{"compound": "Cr3Mn7Al16", "space_group": "R3m", "method": "DFT (PBE)", "net moment [μB per atom]": 0.24}
{"compound": "In2ZnAg2S5", "space_group": "P3m1, trigonal", "method": "PBE+D3(BJ)", "density [g/cm³]": 4.592, "mean distance to the nearest neighbour [Å]": 2.415, "lattice constant a [Å]": 3.959, "mean distance from the Zn site to its first shell of neighbours [Å]": 2.346}
{"compound": "Mo2Nb", "space_group": "P-3m1, trigonal", "method": "DFT (PBEsol)", "elastic constant C33 [GPa]": 341.5, "elastic constant C44 [GPa]": 124.7, "Poisson's ratio (Hill average)": 0.316, "longitudinal speed of sound in a polycrystal [km/s]": 6.265, "transverse speed of sound in a polycrystal [km/s]": 3.252, "elastic Debye temperature [K]": 430.5}
{"compound": "Cd3F2Br2Cl2", "space_group": "Fmmm, orthorhombic", "system": "+1% uniaxial deformation along [010]", "method": "revPBE+D3", "energy relative to the unstrained cell [meV/atom]": 0.301, "uniaxial stress, positive in tension [GPa]": 0.309}
{"compound": "AlGaIn2Sb4", "space_group": "Pmm2, orthorhombic", "method": "HSE06@PBE", "calculated smallest direct gap [eV]": 0.720}
{"compound": "Cr2MgP4O14", "space_group": "P-1, triclinic", "method": "PBE+U", "volume [Å³ per atom]": 11.8}
{"compound": "GaIn3S4", "space_group": "Cmmm, orthorhombic", "method": "WC", "remark": "doubtful: it includes the strain energy of another functional's geometry", "energy of formation [eV per atom]": -0.47}
{"compound": "ZrSe", "space_group": "P63/mmc, hexagonal", "system": "lattice parameters set to ZrTe values", "method": "LAK", "density of states within about 0.2 eV of the Fermi level [states/eV per atom]": 0.528}
{"compound": "Mo2W5N7", "space_group": "P-6m2, hexagonal", "system": "at p = 6 GPa", "method": "LAK", "volume [Å³ per atom]": 10.2}
{"compound": "GeWO5", "space_group": "Pmma, orthorhombic", "method": "DFT (PBE)", "volume [Å³ per atom]": 11.1}
{"compound": "SiGe", "space_group": "R-3m", "system": "-2% biaxial strain in the (0001) plane", "method": "HSE06 hybrid DFT", "calculated smallest direct gap [eV]": 1.268}
{"compound": "Al10MoW", "space_group": "P312, trigonal", "method": "EAM (force field)", "remark": "without LO-TO splitting", "top optical phonon [cm⁻¹]": 280}
{"compound": "hexagonal WO3", "space_group": "P6/mmm", "system": "at 8 GPa", "experimental value": "WO3 (P6/mmm) at ambient pressure: volume = 14.99 Å³/atom (diffraction)", "method": "PET-OMAD-S (machine-learned potential)", "volume [Å³ per atom]": 14.4}
{"compound": "Co2IrSi6", "space_group": "P-3m1, trigonal", "method": "r2SCAN meta-GGA", "volume [Å³ per atom]": 13.4}
{"compound": "Ga3AlN4", "space_group": "Cm", "system": "-3% uniaxial strain along [001]", "method": "DFT (PBEsol)", "lattice constant a [Å]": 11.61, "lattice constant b [Å]": 3.198, "lattice constant c [Å]": 5.312, "density [g/cm³]": 5.529, "mean distance to the nearest neighbour [Å]": 1.907, "shortest distance from Ga to its first shell of neighbours [Å]": 1.918}
{"compound": "GeSi2C2Sn", "space_group": "Imm2, orthorhombic", "method": "r²SCAN+rVV10", "remark": "doubtful: it includes the strain energy of another functional's geometry", "energy of formation [eV per atom]": 0.19}
{"compound": "In2S3", "space_group": "R-3m, rhombohedral", "system": "+1% uniaxial deformation along [1-100]", "experimental value": "unstrained In2S3 (β, tetragonal, spinel type, I41/amd): smallest direct gap = 2.03 eV", "method": "DFT-LDA", "calculated smallest direct gap [eV]": 0.732}
{"compound": "Ni3Si", "space_group": "Pm-3m, cubic", "method": "revPBE", "volume [Å³ per atom]": 11.0}
{"compound": "Sr2BN2Br", "space_group": "R-3m, rhombohedral", "system": "(0001)-plane biaxial strain: -3%, cell clamped out of plane", "method": "DFT (PBEsol)", "lowest optical phonon at the zone centre (negative if imaginary) [cm⁻¹]": 56.40, "mean electronic relative permittivity": 3.811, "long-wavelength refractive index (mean over directions)": 1.952, "birefringence (extraordinary less ordinary index)": 0.100}
{"compound": "VBi2PO8", "space_group": "I-4, tetragonal", "method": "DFT (PBE)", "calculated band gap [eV]": 2.35}
{"compound": "HfW3S8", "space_group": "P-6m2, hexagonal", "method": "PET-OMat-S (machine-learned potential)", "remark": "doubtful: it includes the strain energy of another functional's geometry", "energy of formation [eV per atom]": -0.88}
{"compound": "FeO", "space_group": "I-4m2, tetragonal", "system": "at p = 4.5 GPa", "method": "MS2", "net moment [μB per atom]": 0.00}
{"compound": "ZrHfO4", "space_group": "P-4m2, tetragonal", "system": "under uniaxial strain of +3% in the [001] direction, other dimensions fixed", "method": "DFT (PBE)", "mean distance to the nearest neighbour [Å]": 2.063, "shortest distance from Hf to its first shell of neighbours [Å]": 2.057, "longest distance from Hf to its first shell of neighbours [Å]": 2.057}
{"compound": "willemite-II Si3N4", "space_group": "I-43d, cubic", "method": "PBE+D3(BJ)", "energy relative to the P63/m structure [meV/atom]": 74.45}